Q: What does r2SCAN+D3(BJ)-ATM give for a neutral S-on-Sn antisite (site 2 of 2) in Zr2Sn3S10 (P-3m1) (45-atom cell)?
A: The computed widest gap near the Fermi level is 1.355 eV and the computed gap between filled and empty levels is 1.355 eV.

Task: estimate the HSE06 hybrid DFT result for Si<sub>Sn</sub> in orthorhombic Sr<sub>3</sub>Sn<sub>2</sub>O<sub>7</sub> (Cmcm, No. 63) (12.5% Si).
Answer: computed widest gap near the Fermi level 4.005 eV and computed gap between filled and empty levels 4.005 eV

Q: What does HSE06 hybrid DFT give for monoclinic In<sub>5</sub>AlAs<sub>6</sub> (Pm, No. 6)?
A: The computed widest gap near the Fermi level is 0.712 eV and the computed gap between filled and empty levels is 0.712 eV.

Q: What does DD-r2SCANH give for Si substituting for P in Zn2PBr (I-42d) (1 in 10)?
A: The computed widest gap near the Fermi level is 2.149 eV, the computed gap between filled and empty levels is 0.000 eV, the net spin moment of the cell is 1 μB and the largest spin moment on one atom is 0.242 μB.

Task: estimate the DFT-LDA result for neutral Sc<sub>Y</sub> (site 2 of 2) in orthorhombic Y<sub>2</sub>Sc<sub>3</sub>InN<sub>6</sub> (Pmm2, No. 25) (24-atom cell).
Answer: computed widest gap near the Fermi level 0.371 eV and computed gap between filled and empty levels 0.371 eV

Task: estimate the r2SCANh result for neutral V<sub>I</sub> in beta-silver tetraiodomercurate (35-atom cell).
Answer: computed widest gap near the Fermi level 1.017 eV, net spin moment of the cell 1 μB and largest spin moment on one atom 0.227 μB
When Ag2HgI4 (I-4) is measured, the band gap is 2.45 eV (nanostructure, diffuse reflectance).

Task: estimate the HSE06+SOC result for neutral V<sub>O</sub> (site 1 of 3) in rhombohedral KBOC (K<sub>3</sub>B<sub>6</sub>O<sub>10</sub>Cl) (R3m, No. 160) (60-atom cell).
Answer: computed widest gap near the Fermi level 4.975 eV and computed gap between filled and empty levels 4.975 eV

Task: estimate the r2SCAN+D3(BJ) result for neutral Si<sub>Sn</sub> (4-fold site) in monoclinic Sn<sub>3</sub>Ge<sub>2</sub>SiN<sub>8</sub> (Cm, No. 8) (28-atom cell) (remark: doubtful: the cell isn't fully relaxed).
Answer: computed widest gap near the Fermi level 1.109 eV and computed gap between filled and empty levels 1.109 eV

Task: estimate the HSE12 result for a neutral Se vacancy in NiSeO3 (Pnma) (40-atom cell) (remark: not the ground state).
Answer: computed widest gap near the Fermi level 2.026 eV, computed gap between filled and empty levels 2.026 eV, net spin moment of the cell 20 μB and largest spin moment on one atom 1.819 μB

Q: What does HSEsol give for Gd2SnS5 (Pbam)?
A: The computed widest gap near the Fermi level is 0.754 eV, the computed gap between filled and empty levels is 0.754 eV and the largest spin moment on one atom is 7.015 μB.

Task: estimate the HSE06 hybrid DFT result for monoclinic BaAgI<sub>3</sub> (C2/m, No. 12).
Answer: computed widest gap near the Fermi level 3.758 eV and computed gap between filled and empty levels 3.758 eV

Q: What does r2SCAN+D3(BJ)-ATM give for neutral Vac<sub>O</sub> (site 3 of 3) in orthorhombic VAl<sub>4</sub>O<sub>7</sub> (Cmcm, No. 63) (24-atom cell)?
A: The computed widest gap near the Fermi level is 1.269 eV and the computed gap between filled and empty levels is 1.269 eV.

Task: estimate the TPSS result for I<sub>Te</sub> (3-fold site) in triclinic Cs<sub>2</sub>BaCd<sub>2</sub>Te<sub>4</sub> (P-1, No. 2) (1 in 12).
Answer: computed widest gap near the Fermi level 1.461 eV and computed gap between filled and empty levels 0.000 eV

Task: estimate the HSE06 hybrid DFT result for Tl<sub>Cd</sub> in monoclinic Mg<sub>2</sub>CdSe<sub>2</sub>Te (Cm, No. 8) (1 in 6).
Answer: computed widest gap near the Fermi level 1.430 eV and computed gap between filled and empty levels 0.000 eV

Task: estimate the r2SCAN+D3(BJ) result for β-KP2SbSe6 (P21).
Answer: computed widest gap near the Fermi level 2.165 eV and computed gap between filled and empty levels 2.165 eV

Task: estimate the MS2 result for In<sub>Sn</sub> (site 1 of 2) in tetragonal MgZnSn<sub>2</sub>As<sub>4</sub> (I-4, No. 82) (1 in 10).
Answer: computed widest gap near the Fermi level 0.538 eV and computed gap between filled and empty levels 0.000 eV

Task: estimate the HSE06 hybrid DFT result for Pt<sub>Li</sub> in monoclinic LiSr<sub>2</sub>SiO<sub>4</sub>F (P2<sub>1</sub>/m, No. 11) (1 in 4).
Answer: computed widest gap near the Fermi level 2.785 eV, computed gap between filled and empty levels 2.785 eV, net spin moment of the cell 1 μB and largest spin moment on one atom 0.561 μB

Q: What does EV93 give for Sn<sub>Si</sub> (site 4 of 4) in 8H-silicon carbide (12.5% Sn)?
A: The computed widest gap near the Fermi level is 0.663 eV and the computed gap between filled and empty levels is 0.663 eV.
As measured, undoped SiC (8H, P63mc) has a band gap of 2.86 eV (indirect, exciton gap).

Task: estimate the HSE06 hybrid DFT result for neutral V<sub>Al</sub> (site 1 of 2) in rhombohedral InAlO<sub>3</sub> (R3, No. 146) (40-atom cell).
Answer: computed widest gap near the Fermi level 2.311 eV, computed gap between filled and empty levels 1.085 eV, net spin moment of the cell 3 μB and largest spin moment on one atom 0.641 μB

Q: What does DD-r2SCANH give for tetragonal tribarium silicate (Ba<sub>3</sub>SiO<sub>5</sub>) (I4/mcm, No. 140)?
A: The computed widest gap near the Fermi level is 6.261 eV and the computed gap between filled and empty levels is 6.261 eV.

Task: estimate the HSE06 hybrid DFT result for a neutral F vacancy in Mg2PbF6 (P-31m) (27-atom cell).
Answer: computed widest gap near the Fermi level 4.309 eV, computed gap between filled and empty levels 1.542 eV, net spin moment of the cell 1 μB and largest spin moment on one atom 0.271 μB

Task: estimate the r2SCAN+rVV10 result for I<sub>Te</sub> (site 3 of 5) in trigonal W<sub>4</sub>Se<sub>3</sub>Te<sub>5</sub> (P3m1, No. 156) (1 in 15).
Answer: computed widest gap near the Fermi level 0.449 eV and computed gap between filled and empty levels 0.000 eV

Task: estimate the DFT-LDA result for an ultrathin sheet of cobalt(III) chloride (CoCl<sub>3</sub>).
Answer: computed widest gap near the Fermi level 0.999 eV and computed gap between filled and empty levels 0.999 eV

Q: What does DFT-LDA give for neutral V<sub>Hg</sub> (site 1 of 2) in rhombohedral Hg<sub>2</sub>Zn<sub>5</sub>Te<sub>7</sub> (R3m, No. 160) (42-atom cell)?
A: The computed widest gap near the Fermi level is 0.251 eV and the computed gap between filled and empty levels is 0.000 eV.